Simulation summary

r2SCAN+rVV10 predicts that Cs2YInI6 (space group Fm-3m, no. 225) has a volume of 48.7 Å³ per atom. DFT (r2SCAN) predicts that Y4Ni10Ga21 (space group C2/m, no. 12) has an electron occupation of the 4d subshell per yttrium atom of 2.4, an yttrium 4d band centre (filled states only, Fermi level at zero) of -2.94 eV, an electron occupation of the 3d subshell per nickel atom of 8.9, a nickel 3d band centre (filled states only, Fermi level at zero) of -2.16 eV, an electron occupation of the 4s subshell per gallium atom of 1.1 and a gallium 4s band centre (filled states only, Fermi level at zero) of -6.75 eV. r2SCAN+rVV10 gives Cu3ScTe4 (space group P-43m, no. 215) a V_zz at the Cu nucleus of -0.43 ×10²¹ V/m², a copper electric field gradient (EFG) asymmetry parameter of 0.00, a Cu quadrupolar coupling magnitude of 2.27 MHz, a highest nuclear quadrupole resonance frequency of copper of 1.13 MHz, a V_zz at the Sc nucleus of 0.00 ×10²¹ V/m² and a V_zz at the Te nucleus of -21.6 ×10²¹ V/m². DFT (r2SCAN) gives MgNi2Sn (space group Fm-3m, no. 225) (remark: metallic, and in good metals electrons carry most of the heat) an electronic thermal conductivity from the Wiedemann–Franz law at 300 K of 86 W/m-K, a bulk modulus divided by modulus of rigidity of 2.37, a longitudinal sound velocity of 5.17 km/s, a sound velocity v_T (shear mode) of 2.68 km/s, a mean acoustic wave velocity of 3.00 km/s, a Θ_D of 369 K and a minimum lattice thermal conductivity κ_min of 1.0 W/m-K. r2SCAN+rVV10 predicts that SnGeSe3 (space group P-31m, no. 162) has a bulk modulus K of 31 GPa. DFT (r2SCAN) gives Ca3MgZn (space group Cmcm, no. 63) an imaginary part of the interband dielectric function at 0.5 eV of 47, an imaginary part of the interband dielectric function at 0.75 eV of 29, an imaginary part of the interband dielectric function at 1 eV of 19, an imaginary part of the interband dielectric function at 1.25 eV of 14, an imaginary part of the interband dielectric function at 1.5 eV of 9.6 and an imaginary part of the interband dielectric function at 2 eV of 4.2. DFT (r2SCAN) predicts that Ni2CuSn (space group Pmmn) has an electron occupation of the 5p subshell per tin atom of 3.2 and a tin 5p band centre (filled states only, Fermi level at zero) of -4.41 eV. r2SCAN+U predicts that Pb2CeCrO6 (space group P2_1/c, no. 14) has a mean atoms-in-molecules (AIM) charge on Pb of 1.38 e, a mean atoms-in-molecules (AIM) charge on Ce of 2.35 e, a mean atoms-in-molecules (AIM) charge on Cr of 2.10 e and a mean atoms-in-molecules (AIM) charge on O of -1.20 e. r2SCAN+rVV10 predicts that La5YBi6 (space group C2/m, no. 12) has a resistivity–mean free path product along the worst axis of 163 ×10⁻¹⁶ Ω m². DFT (r2SCAN) predicts that Hf3AlB8 (space group P6/mmm, no. 191) has a bulk modulus K of 234 GPa. When ZrO2 (P21/c) is measured, the band gap is 5.5 eV. hybrid DFT (HSE06) gives ZrO2 (space group Pnma, no. 62) a theoretical E_g of 5.52 eV. r2SCAN+U gives Cs3Sr2UO6 (space group C2/m, no. 12) a total magnetic moment per atom of 0.08 Bohr magnetons per atom. DFT (r2SCAN) predicts that K3(CO3)F (space group R-3c, no. 167) has a bulk modulus K of 35 GPa. r2SCAN+rVV10 predicts that C32H26N2O2S4 (space group P-1, no. 2) has a ∂E_g/∂p of -47.6 meV/GPa, a theoretical band-gap deformation potential dE_g/d ln V of 0.54 eV, a theoretical direct-gap volume deformation potential a_V of 0.54 eV and a bulk modulus of elasticity of 11.3 GPa. r2SCAN+U+rVV10 gives CrVI4 (space group P-1, no. 2) a V quadrupolar coupling magnitude of 1.30 MHz and a highest nuclear quadrupole resonance frequency of vanadium of 0.265 MHz. r2SCAN+U shifted to the HSE06 gap gives KVMo2O8 (space group C2/c, no. 15) a refractive index at 589 nm nearly normal to the bc plane of 1.96, a n (E ∥ b, λ = 589 nm) of 2.04 and a refractive index at 589 nm at 7° to the c axis of 2.07. r2SCAN+rVV10 predicts that Cs2U2Te5 (space group Cmce, no. 64) has a minimum U–Te interatomic distance of 3.10 angstrom and a minimum Cs–Te interatomic distance of 3.75 angstrom. hybrid DFT (HSE06) predicts that Dy2Ru2O7 (space group Fd-3m) (remark: 4f levels left out) has a theoretical lowest direct bandgap of 1.77 eV. DFT (r2SCAN) predicts that Sc6Rh5Pt (space group Cmmm, no. 65) has a Drude plasma frequency of 4.49 eV, a v_F,rms of 5.53 ×10⁵ m/s, a bulk resistivity × electron mean free path of 14.6 ×10⁻¹⁶ Ω m², a minimum plasma frequency of 4.09 eV, a maximum Drude plasma frequency of 4.73 eV and a ρλ product along the best axis of 13.3 ×10⁻¹⁶ Ω m². r2SCAN+U gives ZnNiF4 (space group C2/c, no. 15) an electron DOS mass m_de of 0.48 m0, an effective conduction band density of states (300 K) of 8.4e+18 cm⁻³, an energy separation to the next conduction band of the same spin of 0.42 eV, a m_h* of 10 m0, a density of states effective mass of holes of 14 m0 and a N_V (300 K) of 1.3e+21 cm⁻³. DFT (r2SCAN) predicts that PdAgZn2 (space group P4/mmm, no. 123) has an unscreened Drude plasma energy of 8.55 eV, a minimum unscreened ħω_p over polarizations of 8.39 eV, a plasmonic quality factor −ε_1/ε_2 at 633 nm of 5.3, an absorptance averaged over the solar spectrum in the opaque limit of 17 %, a visible light transmittance of a 10 nm film of 60 % and a width of the energy range where the principal components of Re ε differ in sign of 0.00 eV. DFT (r2SCAN) gives Y6AgAl2 (space group Immm, no. 71) an enthalpy of formation of -0.26 eV/atom. DFT (r2SCAN) gives KBiMgF6 (space group P-31c, no. 163) a mean atoms-in-molecules (AIM) charge on K of 0.91 e, a mean atoms-in-molecules (AIM) charge on Bi of 2.24 e, a mean atoms-in-molecules (AIM) charge on Mg of 1.79 e and a mean atoms-in-molecules (AIM) charge on F of -0.82 e. r2SCAN + spin-orbit coupling predicts that RbNaF2 (space group P4/nmm, no. 129) has a spin-orbit-induced spin splitting in the valence band of 0.00 meV, a spin-splitting parameter α of the valence band of 0.00 eV Å, a CB spin splitting of 0.00 meV and a conduction-band spin-splitting constant α of 0.00 eV Å.